At the rev-vdW-DF2 level, ZrP2O6H2 in P-3m1 (-0.8% biaxial strain in the (0001) plane) shows a volume of 12.6 A^3/atom. In the lab, unstrained ZrP2O6H2 (P-3m1) shows a volume of 12.89 Å³/atom (diffraction). At the vdW-DF-C09 level, TlRhVLi in #216 shows a volume of 15.1 A^3/atom. According to DFT (r2SCAN), Ag2CdZn3Ga2S8 in P1 (at 8 GPa) has a volume of 19.3 A^3/atom. According to r²SCAN+D3(BJ), In2MgS4 in #166 has a volume of 23.6 A^3/atom. Experiment gives In2MgS4 (Fd-3m) a volume of 21.80 Å³/atom (diffraction). At the DFT (r2SCAN) level, Cd2ZnS2Se in Cmc21 shows a volume of 24.4 A^3/atom. At the r²SCAN+SOC level, Al5W in #155 (+1% (10-10) biaxial strain) shows a volume of 15.3 A^3/atom. According to HISS, ZnHg2Te3 in #164 has a volume of 26.3 A^3/atom. At the DFT (PBEsol) level, Ni7PtCoPd3 in #25 shows a volume of 12.0 A^3/atom. At the r²SCAN+rVV10 level, GaAu2RhSc4 in #166 shows a volume of 18.4 A^3/atom. According to DFT (LDA), Ba2YAgO4 in P4/mmm has a volume of 19.1 A^3/atom. According to DFT (r2SCAN), CrLi3O8 in #121 has a volume of 9.7 A^3/atom. According to WC, Y2SiCrO8 in #82 (under 6 GPa pressure) has a volume of 10.8 A^3/atom.